First-principles data

DFT-PBE run on B4N3P(010) surface [No. 8], 4.1-Å-thick slab (remark: doubtful: the gap is so narrow that the bands may be crossed or inverted) finished: calculated electronic band gap = 0.07 eV
HSEsol run on InGaNAs, (11-20) film, about 7 Å thick (on the ordered crystal's own axes), with Sb for the outermost As finished: calculated electronic band gap = 0.44 eV
DFT (LDA) run on Ge3SiC [Cm] finished: calculated electronic band gap = 0.00 eV
HSE06@PBE run on In2Al2PAs3 [Cm] finished: calculated electronic band gap = 1.61 eV
DFT-PBE run on Fe4Te7S [R3] finished: calculated electronic band gap = 0.00 eV
HSE06@PBE run on PbSiC2(11-20) surface [No. 160], 6.8-Å-thick slab (remark: doubtful: the step to a band edge, which was taken from another method's bands, may not hold here) finished: calculated electronic band gap = 0.32 eV
HSEsol run on Cd2SeTe [P3m1], (11-20) surface, 6.8 Å film finished: calculated electronic band gap = 2.41 eV
LAK run on RbNaO6 [I222] (remark: doubtful: the gap is so narrow that the bands may be crossed or inverted) finished: calculated electronic band gap = 0.12 eV
DFT-PBEsol run on zinc-blende BSb(110) surface, 5.6-Å-thick slab finished: calculated electronic band gap = 0.00 eV
rSCAN run on cubic Mg2Ge(111) surface, 14.7-Å-thick slab finished: calculated electronic band gap = 0.68 eV [experimental value: bulk Mg2Ge (antifluorite, Fm-3m): band gap = 0.54 eV (298 K)]
DFT-r2SCAN run on Si3Ge [No. 156] finished: calculated electronic band gap = 0.59 eV
r2SCAN+rVV10 run on SnGeS2Se2 [No. 6], free-standing 2D crystal, 1-layer-thick film finished: calculated electronic band gap = 0.63 eV
DFT-PBEsol run on Ba-Ca-Al compound BaCaAl8 [No. 65] finished: calculated electronic band gap = 0.00 eV
DFT-HSE06 run on AlB3N4 [P3m1] finished: calculated electronic band gap = 4.91 eV
DFT-HSE06 run on Ba2SnPbZr4O12 [No. 38] finished: calculated electronic band gap = 3.97 eV
HSE06@PBE run on gallium aluminum arsenide (GaAl4As5) [No. 44], (100) surface, 8.1-Å-thick slab finished: calculated electronic band gap = 1.84 eV
AM05 run on SrZn2Sb2 [P-3m1], (11-20) surface, 9.0 Å film finished: calculated electronic band gap = 0.92 eV [experimental value: bulk SrZn2Sb2 (P-3m1): band gap = 0.27 eV (polycrystal, thermal gap from the Seebeck maximum)]
RPBE run on gallium aluminum antimonide (Ga2Al3Sb5) [No. 5], (100) surface, 19.4-Å-thick slab finished: calculated electronic band gap = 0.56 eV
DFT-HSE06 run on potassium scandium oxide (KScO2) [No. 166], (11-20) surface, 8.0-Å-thick slab finished: calculated electronic band gap = 3.52 eV
DFT-PBEsol run on Cu2ZnSnSSe3 [No. 1] finished: calculated electronic band gap = 0.00 eV [experimental value: Cu2ZnSn(S0.25Se0.75)4 (alloy, kesterite, I-4): optical gap = 1.1 eV (film, solar cell absorber, S/(S+Se) ratio by EDS, external quantum efficiency)]
HSE06@PBE run on zinc-blende SiGe [F-43m], (110) surface, 17.7 Å film, hydrogen-capped finished: calculated electronic band gap = 1.41 eV [experimental value: Si0.5Ge0.5 (alloy, amorphous): optical gap = 1.45 eV (film, hydrogenated a-Si,Ge:H, about 50 at.% Ge, glow discharge, Tauc plot)]
DFT-PBE run on TiO2 (anatase), (100) surface, 5.7-Å-thick slab finished: calculated electronic band gap = 2.20 eV [experimental value: bulk TiO2 (anatase, I41/amd): band gap = 3.2 eV]
HSE06@PBE run on SnSi2Ge3 [No. 119] finished: calculated electronic band gap = 0.76 eV
DFT-HSE06 run on AlBAsSb(11-20) surface [No. 160], 7.8-Å-thick slab finished: calculated electronic band gap = 1.28 eV
PBE+D3(BJ) run on CdSbSe3 [No. 12], free-standing 2D crystal, 1-layer-thick film finished: calculated electronic band gap = 0.89 eV
BLYP run on Cd2SiO4 [Fd-3m] finished: calculated electronic band gap = 0.78 eV
DFT-HSE06 run on 2H-InAs(10-10) surface, 11.3-Å-thick slab finished: calculated electronic band gap = 1.11 eV [experimental value: InAs (wurtzite, P63mc): band gap = 0.44 eV (nanostructure, 300 K, polarized photocurrent spectroscopy)]
PBE0 run on CuAu-ordered AlGaN2 finished: calculated electronic band gap = 4.91 eV
HSE06@PBE run on tin oxide (SnO) [No. 57], free-standing 2D crystal, 2 ML finished: calculated electronic band gap = 2.77 eV [experimental value: SnO (P4/nmm): optical gap = 4.2 eV (nanostructure, 1 layer, electron energy-loss onset)]
PBE+D4 run on Ga4AlAs5 [I-4] finished: calculated electronic band gap = 0.68 eV [experimental value: Al0.2Ga0.8As (alloy, F-43m): band gap = 1.7 eV (film, host layers of quantum well solar cell)]
HSE06@PBE run on In5GaSe6 [Cm], sheet, 2 layers finished: calculated electronic band gap = 1.66 eV
DFT-PBE run on Co-Ni-Cu compound CoNiCu [No. 156], (11-20) surface, 6.2-Å-thick slab finished: calculated electronic band gap = 0.00 eV